Calculated properties

Crystal  Space group  Case  Theory  Remark  Result  measured
orthorhombic Ca₄MgS₅  Immm  -  r2SCAN  -  computed band gap 2.93 eV  -
(110) tetragonal Ca₂Mg₃Y surface  P4/mmm  10.8 Å thick  LDA  -  average DOS within approximately ±0.2 eV of the Fermi level 1.051 states/eV per atom  -
trigonal Al₆P₂As₃Sb  P3m1  neutral P-on-As antisite defect (site 3 of 3), supercell size: 48 atoms  RS-DDH  -  computed max. energy gap near EF 1.132 eV; computed energy separation between the highest filled and lowest empty states 1.132 eV  -
monoclinic FeIr₂Ni₈  C2/m  -  MACE-MPA-0 (machine-learned potential)  without LO-TO splitting  ω_max(Γ) 247 cm⁻¹  -
(101̄1) hexagonal Ca₅Pb₃ surface  P6₃/mcm  7.8 Å thick  HSE06  doubtful: it includes the strain energy of another functional's geometry  surface energy γ 0.66 J/m^2  -
(010) orthorhombic Ta₃W₂C₅ surface  Immm  8.8 Å thick  rev-vdW-DF2  -  electron work function 4.31 eV  -
(112̄0) trigonal AuSnAs surface  P3m1  9.8 Å thick  HSE06  -  electron work function 4.72 eV  -
Mg6Zn2SeS5Te2  Fmm2  -  r2SCAN  -  formation enthalpy -1.30 eV/atom  -
orthorhombic RuSbP  Pmn2₁  -  SevenNet-0 (machine-learned potential)  without LO-TO splitting  ω_max(Γ) 325 cm⁻¹  -
(112̄0) trigonal HfZrBiSb surface  P3̄m1  8.2 Å thick  r2SCAN  -  surface energy γ 1.04 J/m^2  -
Ti6In2N  P-3m1  (10-10) surface, 15.3 Å film  r2SCAN+D3(BJ)-ATM  -  average DOS within approximately ±0.2 eV of the Fermi level 1.218 states/eV per atom  -
rhombohedral ordered Hf₀.₇₅Zr₀.₂₅Se₂  R3̄m  -  r2SCAN+D3(BJ)  -  bulk modulus K 34 GPa  -
(101̄0) trigonal MgAgCl₃ surface  P3̄1m  11.4 Å thick  LDA  -  computed minimum direct band gap 2.981 eV  -
orthorhombic Pd₃CuAu₄  Cmmm  -  EAM (force field)  -  V/N 15.5 Å³/atom  -
Ta2WC3  I4/mmm  (110) surface, 8.8 Å film  HSE06  -  electron work function 3.77 eV  -
monoclinic ordered SnS₀.₅Se₁.₅  P2/m  -  PET-OMAD-S+D3(BJ) (machine-learned potential)  doubtful: it relaxed to a cell whose proportions differ from the given one's by over 8%; without LO-TO splitting  ω_max(Γ) 292 cm⁻¹  -
In4AlP2Sb3  C2  (100) surface, 9.7 Å film  PBEsol+D3  -  VBM depth below vacuum 4.22 eV  -
tetragonal Ba₂TiRuO₆  I4/mmm  neutral Ti-on-Ba antisite defect, supercell size: 30 atoms  BLYP  -  average DOS within approximately ±0.4 eV of the Fermi level 0.304 states/eV per atom; spin polarization around the Fermi energy -48.90 %; total spin moment per cell 3.996 μ_B; maximum atom-resolved spin moment 1.143 μ_B  -
rhombohedral PdCu₆  R3̄m  Zn dopant on a Cu site (site 3 of 3), 1-in-24 replacement  PBEsol  -  ΔE_sub -0.44 eV  -
hexagonal Y₃O  P6₃22  neutral Y vacancy, supercell size: 24 atoms  r2SCAN  -  avg. 1NN radial relaxation around the defect (+ outward, − inward) 0.267 angstrom; largest displacement of a host atom 0.272 angstrom  -
Ca3LaPt8  P1  neutral Pt vacancy (site 4 of 4), 36-atom cell, from the pure elements  PBEsol  -  defect formation energy 2.38 eV  -
monoclinic ScO₂ (scandium dioxide)  C2/m  -  SevenNet-0 (machine-learned potential)  -  V/N 10.9 Å³/atom  -
rhombohedral InGaZnO₄ (IGZO)  R3m  Se dopant on an In site, 1-in-4 replacement  HSE06  -  computed max. energy gap near EF 2.428 eV; computed energy separation between the highest filled and lowest empty states 0.000 eV  undoped InGaZnO4 (phase not stated): band gap = 3.4 eV
Nb4O5  P42/nmc  -  PBEsol  -  V/N 11.6 Å³/atom  volume = 11.83 Å³/atom (diffraction)
cubic AgAuSn  F4̄3m  neutral Au vacancy, supercell size: 24 atoms, reference: pure elements  LDA+SOC  doubtful: it includes the strain energy of another functional's geometry  defect formation energy 1.45 eV  -
CoPt₃Ni₃  -  (010)-oriented film, ~7 Å thick, indexed on the ordered crystal's axes, outermost Pt replaced by Ru  HSE06  doubtful  electron work function 4.62 eV  -
triclinic Mg₂Nb₂O₇  P1̄  neutral O vacancy (site 5 of 7), supercell size: 44 atoms  HSE06  -  computed max. energy gap near EF 2.923 eV; computed energy separation between the highest filled and lowest empty states 2.069 eV  -
(100) orthorhombic PdAu₂Al₆ surface  Immm  6.3 Å thick  SG4  doubtful: it includes the strain energy of another functional's geometry  surface energy γ 1.42 J/m^2  -
hexagonal Y₃MnAl₃Ge₂  P6̄2m  neutral Y vacancy, supercell size: 27 atoms, reference: pure elements  PET-OMat-S (machine-learned potential)  not the ground state  defect formation energy 3.29 eV  -
monoclinic FrAlPo₂  C2/c  -  PET-MAD-S 1.6 (machine-learned potential)  doubtful: it relaxed to a cell whose proportions differ from the given one's by over 8%  bulk modulus K 9 GPa  -
tetragonal Pt₂Au  I4/mmm  -  HSEsol  -  computed band gap 0.00 eV  -
orthorhombic Ti₂WNi  Cmmm  -  EAM (force field)  -  G_Hill 64.85 GPa; Young's modulus (Voigt–Reuss–Hill average) 171.7 GPa; elastic modulus C11 227.1 GPa; elastic modulus C12 131.7 GPa; elastic modulus C13 140.4 GPa; elastic modulus C33 188.9 GPa  -